Computed values

| Formula | Space group | System | Method | Remark | Bulk resistivity at room temperature [uOhm cm] | experiment |
|---|---|---|---|---|---|---|
| ZrV2C2 | Immm, No. 71 | lattice fixed to that of ZrTa2C2 | DFT (PBEsol) | - | 25.9 | - |
| HfTa2NbC4 | Pmm2, No. 25 | lattice fixed to that of HfTa2VC4 | DFT (PBEsol) | - | 16.2 | - |
| LaCu | R-3m, No. 166 | lattice fixed to that of SrCu | DFT (PBEsol) | - | 75.0 | - |
| GaAlNAs | P3m1, No. 156 | at a pressure of 9 GPa | DFT (PBEsol) | - | 36.7 | - |
| SrPdZn | P-6m2, No. 187 | - | DFT (PBEsol) | - | 10.3 | - |
| Nb5TiCN5 | P3m1, No. 156 | - | DFT (r2SCAN) | - | 35.2 | - |
| CaAuCuSi2 | I-4m2, No. 119 | - | DFT (r2SCAN) | - | 10.5 | - |
| η-Ti3N2 | R-3m | - | DFT (PBEsol) | - | 52.2 | - |
| Ta2AuZn | Cmm2, No. 35 | - | DFT (PBEsol) | - | 23.6 | - |
| Zr4RhGa | I422, No. 97 | - | DFT (r2SCAN) | - | 73.4 | - |
| AuCu5Sn2 | I4/mmm, No. 139 | lattice fixed to that of AuCu5Ga2 | DFT (PBEsol) | - | 4.7 | - |
| KCo2As2 | I4/mmm | - | DFT (PBEsol) | - | 23.6 | - |
| Hf2Ge | I4/mcm, No. 140 | under uniaxial strain of +1.5% in the [100] direction | DFT (r2SCAN) | - | 23.9 | unstrained Hf2Ge (I4/mcm): resistivity = 40 μΩ cm (polycrystal, 293 K, four-probe) |
| Ti2InN | R3m, No. 160 | - | DFT (PBEsol) | - | 32.5 | - |
| Sc2O | P-3m1, No. 164 | - | DFT (PBEsol) | - | 48.7 | - |
| LaCo2B2 | I4/mmm | -3% biaxial strain in the (001) plane | DFT (PBEsol) | - | 19.1 | unstrained LaCo2B2 (I4/mmm): resistivity = 70 μΩ cm (polycrystal, 300 K, DC four-probe) |
| TaWMoSi6 | Fmm2 | - | DFT (PBEsol) | - | 18.8 | - |
| W2IrPt | Pmmm, No. 47 | - | DFT (r2SCAN) | - | 19.8 | - |
| Ca2AuCu3 | Cm, No. 8 | - | DFT (r2SCAN) | - | 9.6 | - |
| PdInSn | P42/mmc, No. 131 | - | DFT (PBEsol) | - | 9.8 | - |
| YRh4P3 | P4/mmm | on the lattice of CaRh4P3 | DFT (PBEsol) | - | 28.4 | - |
| WNbMoAl | P4mm, No. 99 | lattice fixed to that of TiNbMoAl | DFT (r2SCAN) | doubtful | 94.5 | - |
| IrNiCu2 | Pmm2, No. 25 | - | DFT (r2SCAN) | - | 18.6 | - |
| GaAl5N5P | P3m1, No. 156 | (0001) biaxial strain, ε = +1% | DFT (PBEsol) | doubtful | 254.7 | - |
| HfCuSn | F-43m, No. 216 | - | DFT (PBEsol) | - | 22.1 | - |
| Sc2SeS | P63/mmc | - | DFT (r2SCAN) | - | 43.1 | - |
| BaInGe | C2/m, No. 12 | - | DFT (PBEsol) | doubtful | 43.8 | - |
| Cu2Au | Immm, No. 71 | lattice fixed to that of Pd2Au | DFT (PBEsol) | - | 5.1 | - |
| Ta3MoGeP3 | Amm2, No. 38 | - | DFT (r2SCAN) | - | 37.9 | - |
| TaGa2Al | I4/mmm, No. 139 | - | DFT (PBEsol) | - | 30.2 | - |
| SrAuIn2Ge | I4mm, No. 107 | - | DFT (r2SCAN) | - | 17.6 | - |
| W5Mo3 | Pm | - | DFT (PBEsol) | - | 16.3 | - |